Simulation summary

Compound & Space group & Functional & Result & experimental value \\
\hline
Ni2CuAg5 & P2/m & GGA-PBEsol & formation enthalpy 0.18 eV per atom & - \\
Ag$_4$Hg & Immm & GGA-PBEsol & mean density of states in a window of roughly ±0.2 eV centred on E$_F$ 0.269 states/eV per atom & - \\
Nb6RuAu & Pm-3 & mBEEF & volume 17.0 Å3/atom & - \\
TaW$_5$ & Cmmm & HISS & mean density of states in a window of roughly ±0.2 eV centred on E$_F$ 0.204 states/eV per atom; modulus of rigidity (Hill average) 160.3 GPa; Young's modulus (Voigt–Reuss–Hill average) 413.5 GPa; VRH Poisson's ratio 0.289; polycrystalline longitudinal elastic wave velocity v$_l$ 5.335 km s⁻¹; aggregate shear-wave velocity V$_S$ 2.904 km s⁻¹ & - \\
BaYAgSe3 & Cmcm & PET-MAD-S 1.6+D3(BJ) (machine-learned potential) & volume 26.7 Å3/atom & volume = 26.36 Å³/atom (diffraction) \\
ScHf$_2$N & Cmmm & PET-MAD-S 1.6 (machine-learned potential) & formation enthalpy -0.97 eV per atom & - \\
Ag$_2$CdSiS$_4$ & Pmn2$_1$ & PBEsol+D3(BJ) & calculated minimum direct band gap 1.285 eV & band gap = 2.56 eV (powder, diffuse reflectance) \\
Ca$_2$RhNiZn & Imm2 & HISS & calculated E$_g$ 0.00 eV & - \\